DFT results

In experiments on CaSiN2 (Pbca), a = 5.123, b = 10.207, c = 14.823 Å (150 K, X-ray diffraction, on the paper's own axes). hybrid DFT (HSE06) gives CaSiN2 (Pbca) an a of 5.127 Å, a b-axis length of 10.201 Å and a c-axis length of 14.757 Å.